Crystal, Space group, System, Method, Volume [Å³/atom], measured
Se2Te, R-3m, -, DFT (LDA), 26, -
NbTa2Mo, Fm-3m, -, r2SCAN-L, 17, -
AgCuLaY, P4mm, -, DFT-PBEsol, 23, -
W3Ta2Mo7, Immm, -, SG4, 16, -
solid hydrogen peroxide (HO), -, under 8 GPa pressure, DFT (LDA), 6, HO (P41212) at ambient pressure: volume = 8.24 Å³/atom (diffraction)
K2SiH6, Fm-3m, -, DFT-HSE06, 13, -
ZrIn2Al, I4/mmm, -, SCAN+rVV10, 20, -
BaRu2Sb2, I4/mmm, -, DFT-PBEsol, 23, -